Simulation summary

Q: What does PET-MAD-S 1.6 (machine-learned potential) give for Nb4RhCu (Cmmm, #65) (remark: without LO-TO splitting)?
A: The highest-frequency Γ mode without LO–TO splitting is 238 1/cm.

Q: What does DFT (PBEsol) give for PuAl2 (Fd-3m) (remark: not the ground state)?
A: The mean atomic volume is 19.2 Å3/atom.

Q: What does HSEsol give for La2Ir3CuGa4 (P-4m2, #115) (ε_biax = -2% in the (110) plane)?
A: The near-Fermi-level density of states (DOS, window half-width ≈ 0.2 eV) is 0.584 states/eV per atom and the ⟨σ_∥⟩ (tension positive) is 0.063 GPa.

Q: What does PBEsol+D3(BJ) give for C4H6S2 (Fdd2, #43) (remark: doubtful: it relaxed to a cell whose proportions differ from the given one's by over 8%)?
A: The mean atomic volume is 11.4 Å3/atom.

Q: What does vdW-DF2 give for ZrRuCoMg (F-43m) (on the lattice of ZrRuCoAl)?
A: The near-Fermi-level density of states (DOS, window half-width ≈ 0.2 eV) is 0.697 states/eV per atom, the mean Fermi velocity ⟨v_F⟩ is 4.050 10⁵ m/s and the highest spin moment of any atom is 0.000 μB.

Q: What does r2SCAN meta-GGA give for YInHf2O7 (Imma, #74)?
A: The conduction-band effective mass is 0.34 mₑ.

Task: estimate the rSCAN result for V2Rh (I4/mmm, #139) (remark: doubtful: it includes the strain energy of another functional's geometry).
Answer: formation energy -0.28 eV/atom

Task: estimate the BEEF-vdW result for ZrAgGe2 (P4/nmm).
Answer: near-Fermi-level density of states (DOS, window half-width ≈ 0.2 eV) 0.444 states/eV per atom

Q: What does DFT (PBEsol) give for Ba2IrO6 (Fm-3m, #225)?
A: The near-Fermi-level density of states (DOS, window half-width ≈ 0.2 eV) is 0.590 states/eV per atom.

Task: estimate the HSE06 hybrid DFT result for UPtAs2 (P4/nmm, #129).
Answer: calculated band gap 0.00 eV

Q: What does PET-OMat-S (machine-learned potential) give for RhPdNi2Sn2 (P4mm, #99) (remark: without LO-TO splitting)?
A: The highest-frequency Γ mode without LO–TO splitting is 238 1/cm.

In the lab, WB2 (P63/mmc) shows a bulk modulus of 349 GPa (powder, ultrasonic).
Task: estimate the HSE06 hybrid DFT result for AlB2-type tungsten diboride (P6/mmm, #191).
Answer: bulk modulus B_0 347 GPa